Computed values

formula  space group  case  measured  theory  result
ordered Hf0.2Zr0.8N  I4/m, tetragonal  -  -  PBE  lattice parameter a 7.252 Å; unit cell dimension c 4.580 Å
Al4Se3S  P3m1  Cd substituting for Al (site 1 of 4), 1 in 16  -  PBE+D3(BJ)  lattice parameter a 3.723 Å; unit cell dimension c 15.86 Å; ⟨d⟩ from the doped site to its 4 NNs 2.556 Å; ΔV/V (per-atom volumes) 0.268 %
hafnium titanium nitride HfTi2N3  I4/mmm, tetragonal  -  -  PBEsol  lattice parameter a 3.059 Å; unit cell dimension c 12.97 Å
lanthanum antimonide La5Sb3  P6_3/mcm, hexagonal  substitutional Ge on the Sb site, 1 out of 12  -  r²SCAN  lattice parameter a 9.545 Å; unit cell dimension c 6.674 Å; ⟨d⟩ from the doped site to its 11 NNs 3.478 Å; ΔV/V (per-atom volumes) -0.625 %
ZrGeTe  P4/nmm, tetragonal  -  a = 3.83, c = 8.6 Å (diffraction)  PBE  lattice parameter a 3.893 Å; unit cell dimension c 8.706 Å
ZnSiN2  R3m, rhombohedral  substitutional Ga on the Zn site, biaxially strained by -1% in the ordered crystal's own (0001) plane, 1 out of 7  -  PBE  lattice parameter a 3.055 Å; unit cell dimension c 15.72 Å; ⟨d⟩ from the doped site to its 4 NNs 1.937 Å; ΔV/V (per-atom volumes) -0.304 %
ordered Sn0.75Si0.25  I-42d, tetragonal  -  -  PBEsol  lattice parameter a 7.895 Å; unit cell dimension c 6.139 Å; density ρ 6.670 g/cc; mean distance to the closest neighbouring atom 2.818 Å; shortest interatomic distance 2.735 Å
Mg4TeO7  F-43m, cubic  substitutional Ga on the Mg site, 1 out of 8  -  PBEsol  lattice parameter a 8.638 Å; ⟨d⟩ from the doped site to its 4 NNs 1.858 Å; ΔV/V (per-atom volumes) 1.341 %
gallium indium aluminum nitride GaInAlN3  C2/m, monoclinic  -  -  PBEsol  lattice parameter a 15.92 Å; lattice parameter b 3.045 Å; unit cell dimension c 5.295 Å; density ρ 6.955 g/cc; mean distance to the closest neighbouring atom 2.106 Å; conventional unit-cell parameter β 109.4 °
intermetallic Au2GaSn2Bi  P-4m2, tetragonal  -  -  PBEsol  lattice parameter a 4.691 Å; unit cell dimension c 6.606 Å; density ρ 10.39 g/cc; mean distance to the closest neighbouring atom 2.838 Å; average distance between Bi and its 10 nearest neighbours 3.178 Å
GaAl2N3  Cm  -  -  PBE  lattice parameter a 16.40 Å; lattice parameter b 3.157 Å; unit cell dimension c 5.103 Å
orthorhombic PtSi  -  substitutional Ga on the Si site, 1 out of 16  -  PBEsol  lattice parameter a 5.575 Å; lattice parameter b 3.608 Å; unit cell dimension c 5.938 Å; ⟨d⟩ from the doped site to its 8 NNs 2.649 Å; ΔV/V (per-atom volumes) 0.293 %
intermetallic MnPt2Ni9  P2/m, monoclinic  -  -  PBEsol  lattice parameter a 5.053 Å; lattice parameter b 3.568 Å; unit cell dimension c 7.992 Å
Pb4Mg2S5Se  P3m1, trigonal  substitutional Au on the Pb site (site 2 of 4), 1 out of 12  -  r²SCAN  lattice parameter a 3.980 Å; unit cell dimension c 20.68 Å; ⟨d⟩ from the doped site to its 6 NNs 2.950 Å; ΔV/V (per-atom volumes) -1.275 %
gallium sulfide GaS  -  substitutional Zn on the Ga site in a sheet, 1 out of 18  -  PBEsol  lattice parameter a 3.603 Å; vertical height h between the lowest and highest atoms 4.680 Å; ⟨d⟩ from the doped site to its 4 NNs 2.354 Å; ΔA_atom/A_atom 0.855 %
chalcopyrite AlCuS2  -  substitutional Cd on the Cu site, 1 out of 8  -  PBE  lattice parameter a 5.404 Å; unit cell dimension c 10.60 Å; ⟨d⟩ from the doped site to its 4 NNs 2.555 Å; ΔV/V (per-atom volumes) 3.115 %
intermetallic MgCu4Sn  F-43m, cubic  substitutional Al on the Mg site, 1 out of 4  -  r²SCAN  lattice parameter a 6.973 Å; ⟨d⟩ from the doped site to its 16 NNs 2.910 Å; ΔV/V (per-atom volumes) -0.716 %
LaYAl2O6  R32  -  -  r²SCAN  lattice parameter a 5.317 Å; unit cell dimension c 12.90 Å
GaN  Cmc21  under -1.5% of biaxial strain in the (11-20) plane  -  PBEsol  lattice parameter a 3.216 Å; lattice parameter b 5.430 Å; unit cell dimension c 5.108 Å
ordered NbAs0.5P0.5  Imm2, orthorhombic  -  -  PBE  lattice parameter a 3.385 Å; lattice parameter b 3.433 Å; unit cell dimension c 11.60 Å
NiCoGeSi  Pmm2, orthorhombic  -  -  PBEsol  lattice parameter a 2.974 Å; lattice parameter b 3.344 Å; unit cell dimension c 4.754 Å
SiGe  P3m1  -  -  PBE  lattice parameter a 3.952 Å; unit cell dimension c 12.94 Å
L12 ZnPt3  Pm-3m, cubic  -  a = 3.893 Å (L1_2, below about 800 C)  LDA  lattice parameter a 3.844 Å; density ρ 19.02 g/cc; mean distance to the closest neighbouring atom 2.718 Å; shortest interatomic distance 2.718 Å
iridium platinum nickel silicide Ir2PtNiSi4  Pm, monoclinic  -  -  PBE  lattice parameter a 5.377 Å; lattice parameter b 3.513 Å; unit cell dimension c 6.016 Å
SrSi  -  (100) film, about 9 Å thick  -  LDA  lattice parameter a 3.968 Å; lattice parameter b 11.15 Å; mean distance to the closest neighbouring atom 2.783 Å; vertical height h between the lowest and highest atoms 7.297 Å
indium gallium aluminum arsenide InGa2Al3As6  P1, triclinic  substitutional Ge on the Ga site (site 1 of 2), 1 out of 4  -  PBEsol  lattice parameter a 4.079 Å; lattice parameter b 7.063 Å; unit cell dimension c 10.76 Å; ⟨d⟩ from the doped site to its 4 NNs 2.532 Å; ΔV/V (per-atom volumes) 1.085 %
zinc aluminum tin oxide ZnAl2SnO6  P-3m1, trigonal  -  -  PBEsol  lattice parameter a 3.097 Å; unit cell dimension c 13.61 Å
indium gallium aluminum phosphide InGaAl2P4  R3m, rhombohedral  -  -  PBEsol  lattice parameter a 3.933 Å; unit cell dimension c 38.59 Å
ordered Ge1.5Si1.5N4  P-6, hexagonal  substitutional O on the N site (next to 2 Ge and 1 Si), 1 out of 16  -  PBEsol  lattice parameter a 7.906 Å; unit cell dimension c 2.994 Å; ⟨d⟩ from the doped site to its 3 NNs 1.881 Å; ΔV/V (per-atom volumes) 1.427 %
4H-SnS2  P6_3mc, hexagonal  -  a = 3.647, c = 11.811 Å (4-layer polytype)  PBE+D3(BJ)  lattice parameter a 3.666 Å; unit cell dimension c 11.64 Å
cobalt tungsten phosphide CoWP  Pnma, orthorhombic  -  -  r²SCAN  lattice parameter a 5.756 Å; lattice parameter b 3.730 Å; unit cell dimension c 6.685 Å; density ρ 12.67 g/cc; mean distance to the closest neighbouring atom 2.231 Å; shortest interatomic distance 2.167 Å
ordered Zr0.25Ti0.75Si  Cmc2_1, orthorhombic  substitutional Ni on the Si site (site 3 of 3), 1 out of 16  -  PBE  lattice parameter a 7.335 Å; lattice parameter b 10.21 Å; unit cell dimension c 6.714 Å; ⟨d⟩ from the doped site to its 9 NNs 2.581 Å; ΔV/V (per-atom volumes) -0.008 %